compound  space group  case  functional  remark  result  expt.
AlLu$_{2}$NbO$_{7}$  Cm  +1.6% biaxial strain in the (001) plane, other dimensions held  HSE06@PBE  -  theoretical minimum vertical band gap 6.215 eV  -
ordered Mg$_{0.5}$Cd$_{0.5}$S$_{0.75}$Se$_{0.25}$  R3m  -  B3LYP  -  theoretical minimum vertical band gap 2.628 eV  -
alpha-TeO2  P41212  +3% biaxial strain in the (001) plane, other dimensions held  DD-RSH-CAM  -  theoretical minimum vertical band gap 4.758 eV; median energy of optical transitions 8.101 eV  unstrained TeO2 (alpha-TeO2 (paratellurite), P41212): smallest direct gap = 3.79 eV (powder, diffuse reflectance spectroscopy)
CoPSe  P2$_{1}$/c  -1.2% biaxial strain in the (100) plane  HSEsol  -  theoretical minimum vertical band gap 1.514 eV  -
C26H12F2N2O4  P21/c  at 0.5 GPa  r²SCAN+D3(BJ)-ATM  -  theoretical minimum vertical band gap 1.709 eV  -
P$_{14}$SnZn  Pnma  -1.5% uniaxial strain along [010]  r2SCAN meta-GGA  -  theoretical minimum vertical band gap 1.421 eV  unstrained P14SnZn (Pnma): band gap = 1.6 eV
LaO$_{4}$V  I4$_{1}$/a  -  GW (G0W0 from r²SCAN)  -  theoretical minimum vertical band gap 5.154 eV  -
Bi$_{2}$CN$_{2}$O$_{2}$  P-3m1  +2.4% biaxial strain in the (10-10) plane  optB88-vdW  -  theoretical minimum vertical band gap 2.241 eV  -
AgNbO$_{4}$Rb$_{2}$  I-42m  -  HSE06 hybrid DFT  -  theoretical minimum vertical band gap 3.651 eV; directionally averaged hole effective mass (harmonic mean) 2.029 m_e  -
Rb2AsSiH  P21/m  -  HSE12  -  theoretical minimum vertical band gap 1.389 eV  -
ordered Ba$_{0.25}$Ca$_{0.75}$S  P4/mmm  on the lattice of BaSr3S4  RS-DDH  -  theoretical minimum vertical band gap 3.763 eV  -
Se  C222$_{1}$  -3% uniaxial strain along [010], other dimensions held  QSGW  -  theoretical minimum vertical band gap 2.209 eV  unstrained Se (P3221): smallest direct gap = 1.95 eV (at an unstated temperature)
In$_{2}$O$_{6}$Sr$_{3}$  I4/mmm  -0.75% biaxial strain in the (001) plane  HLE16  -  theoretical minimum vertical band gap 2.691 eV  -
GeCl2Br2  C2/c  -  HSE06+D3  -  theoretical minimum vertical band gap 4.856 eV  -
wurtzstannite Cu$_{2}$S$_{4}$SnZn  -  -  DFT (PBEsol)  doubtful: the gap is so narrow that the bands may be crossed or inverted  theoretical minimum vertical band gap 0.056 eV  -
HfSiO4  F-43m  -2.4% uniaxial strain along [110]  HSE06 hybrid DFT  -  theoretical minimum vertical band gap 6.231 eV  -